Q: What does TASK give for FeCoIn intermetallic (P3m1, trigonal)?
A: The theoretical bandgap energy is 0.00 eV.

Q: What does DFT-r2SCAN give for alpha-PbO2-type tin dioxide (Pbcn, orthorhombic) ((100) plane strained biaxially by -3%)?
A: The cell parameter a is 4.903 Å, the lattice constant b is 5.580 Å, the unit-cell parameter c is 5.091 Å, the theoretical density is 7.187 g/cm3, the average distance from each atom to its closest neighbor is 2.020 Å and the shortest Sn–X distance (X in the first shell) is 2.020 Å.
Experimentally, SnO2 (Pbcn) has a = 4.714, b = 5.727, c = 5.214 Å (powder, X-ray diffraction, on the paper's own axes). Experimentally, unstrained SnO2 (cassiterite, P42/mnm) has a density of 6.8 g/cm³ (natural mineral, specific gravity).

Task: estimate the PET-MAD-S 1.6 (machine-learned potential) result for RbCuF6 (R-3).
Answer: lowest optical-branch frequency at the BZ center (negative for an imaginary mode) 38.28 cm-1

Q: What does DFT-PBEsol give for Li$_2$CdSiSe$_2$Te$_2$ (Fmm2, orthorhombic)?
A: The average volume per atom is 26.4 Å³ per atom.

Q: What does M08-SO give for MgAg2SiTe4 (I-42m)?
A: The theoretical bandgap energy is 3.01 eV.

Task: estimate the DFT-r2SCAN result for Ti$_3$MoRu$_3$Co intermetallic (P4mm, tetragonal).
Answer: theoretical density 8.786 g/cm3, average distance from each atom to its closest neighbor 2.626 Å, cell parameter a 3.048 Å, unit-cell parameter c 12.24 Å and average of the 14 shortest interatomic distances from the Mo site 2.825 Å

Q: What does DFT-PBEsol give for the scandium lanthanum selenide ScLaSe$_3$ (P2$_1$/m, monoclinic)?
A: The enthalpy of formation is -1.80 eV per atom.

Task: estimate the rSCAN result for Cs4Ge2Cl4IBr3 (Amm2).
Answer: electron band mass 0.29 m0

Task: estimate the optB88-vdW result for C$_{20}$H$_{17}$ClN$_2$O$_4$ (P1, triclinic) (at a pressure of 1.5 GPa).
Answer: theoretical bandgap energy 3.02 eV

Q: What does DFT-r2SCAN give for KRb5Cu2Br4 (C2/m, monoclinic) (at the lattice parameters of KRb5Au2Br4) (remark: doubtful)?
A: The directional harmonic mean hole mass ⟨1/m$_h$*⟩⁻¹ is 2.018 m0.

Q: What does DFT-PBEsol give for the hafnium palladium antimonide HfPdSb (P-62m, hexagonal)?
A: The mean density of states in a window of roughly ±0.2 eV centred on E$_F$ is 0.748 states/eV per atom.

Task: estimate the DFT-HSE06 result for the scandium potassium tin sulfide ScKSnS$_4$ (Imma, orthorhombic).
Answer: theoretical bandgap energy 1.17 eV

Q: What does PBE0+SOC give for Cs$_2$UO$_4$ (cesium uranate) (I4/mmm, tetragonal) ((001) plane strained biaxially by +0.75%)?
A: The theoretical min. direct gap is 4.237 eV.

Q: What does PET-OMAD-S+D3(BJ) (machine-learned potential) give for C$_8$H$_{10}$ClN$_3$O (P-1, triclinic) (remark: doubtful: it relaxed to a cell whose proportions differ from the given one's by over 8%)?
A: The average volume per atom is 9.6 Å³ per atom.
As measured, C8H10ClN3O (P-1) has a volume of 10.06 Å³/atom (150 K, diffraction).

Q: What does DFT-r2SCAN give for Al3B4N7 (R3m) (-0.5% uniaxial strain along [11-20])?
A: The average volume per atom is 7.8 Å³ per atom.

Task: estimate the DFT-r2SCAN result for Rb3KNa2Li2Te4 (Fmm2).
Answer: electron band mass 0.25 m0

Q: What does PET-OMat-S (machine-learned potential) give for Sc$_3$As$_2$Se (P6$_3$/mmc, hexagonal) (uniaxially strained by -3% along [0001])?
A: The strain-induced change in total energy is 6.710 meV/atom and the uniaxial normal stress (compression negative) is -3.466 GPa.

Q: What does SevenNet-0 (machine-learned potential) give for MnFe$_5$Pd$_2$ intermetallic (Pmmm, orthorhombic) ((001) plane strained biaxially by -1%) (remark: doubtful: it relaxed to a cell whose proportions differ from the given one's by over 8%)?
A: The strain-induced change in total energy is 0.795 meV/atom and the half-trace of the in-plane stress tensor (compression negative) is -0.895 GPa.

Q: What does rVV10 give for MnGa$_4$ intermetallic (Im-3m, cubic) (sheared by +4.5% between the [110] and [001] axes) (remark: not the ground state)?
A: The magnetic moment is 0.13 Bohr magnetons per atom.

Q: What does DFT-r2SCAN give for Ga$_7$P$_5$Sb$_2$ (R3m, rhombohedral) ((10-10) plane strained biaxially by +1.5%)?
A: The strain-induced change in total energy is 4.708 meV/atom and the half-trace of the in-plane stress tensor (compression negative) is 2.257 GPa.

Q: What does DFT-r2SCAN give for MoIrCo$_3$Ni$_3$ intermetallic (P-4m2, tetragonal) (remark: doubtful)?
A: The compression modulus is 224 GPa.

Q: What does PET-MAD-S 1.6 (machine-learned potential) give for Au5Sn (R32) (-3% biaxial strain in the (11-20) plane)?
A: The average volume per atom is 18.4 Å³ per atom.
Experimentally, unstrained Au5Sn (R32) has a volume of 17.88 Å³/atom (diffraction).

Q: What does rMS-RPBEl give for Co$_8$NiIr intermetallic (P3m1, trigonal)?
A: The magnetic moment is 1.48 Bohr magnetons per atom.

Q: What does r2SCAN0 give for TiSeS4 (P2/m) (-1.2% biaxial strain in the (100) plane)?
A: The threshold energy for strong absorption (10 per micrometer) is 2.003 eV, the spectral reflectance at 589 nm is 49.10 %, the real refractive index (589 nm) is 5.543, the k at 589 nm is 0.864, the real refractive index (193 nm) is 1.472 and the k at 193 nm is 2.991.

Task: estimate the PET-OMat-S (machine-learned potential) result for Pb$_2$Sn$_2$STe$_3$ (P4mm, tetragonal).
Answer: average volume per atom 33.0 Å³ per atom

Task: estimate the v2-sregTM result for Ti2SiCrC4 (P3m1) (at the lattice parameters of Ti2SiMoC4).
Answer: magnetic moment 0.25 Bohr magnetons per atom

Task: estimate the MACE-MPA-0 (machine-learned potential) result for CaMgIn$_2$Al intermetallic (I-4m2, tetragonal).
Answer: elastic constant C$_{44}$ 17.48 GPa, ν$_H$ 0.335, longitudinal sound speed in the polycrystalline material 3.883 km/s, v$_t$ (polycrystal) 1.933 km/s and Debye temperature (elastic) 218.6 K

Task: estimate the rev-vdW-DF2 result for ReMo$_2$Se$_4$Te$_2$ (P3m1, trigonal).
Answer: magnetic moment 0.04 Bohr magnetons per atom

Q: What does DFT (LDA) give for Co$_4$N (tetracobalt nitride) (Pm-3m, cubic) (at a pressure of 8 GPa)?
A: The mean density of states in a window of roughly ±0.2 eV centred on E$_F$ is 1.425 states/eV per atom, the spin polarization near the Fermi level is -71.41 % and the highest spin magnetic moment among all atomic sites is 1.831 Bohr magnetons.
As measured, Co4N (Pm-3m) has an ordered moment of 1.43 μB (film, for Co, 300 K, XMCD).

Q: What does DFT (LDA) give for CoAg intermetallic (R-3m, rhombohedral) (spin-restricted) (remark: doubtful: it includes the strain energy of another functional's geometry)?
A: The total energy with respect to the ferromagnetically initialised solution is 215.7 meV per Co atom.

Q: What does DFT-r2SCAN give for ScHf$_3$Co$_8$ intermetallic (R3m, rhombohedral)?
A: The theoretical density is 11.15 g/cm3, the average distance from each atom to its closest neighbor is 2.528 Å, the cell parameter a is 4.803 Å, the unit-cell parameter c is 23.52 Å and the average of the 16 shortest interatomic distances from the Hf site is 2.847 Å.

Task: estimate the GFN1-xTB (tight binding) result for In3Al2BP6 (P3m1) (at 6 GPa).
Answer: average volume per atom 20.9 Å³ per atom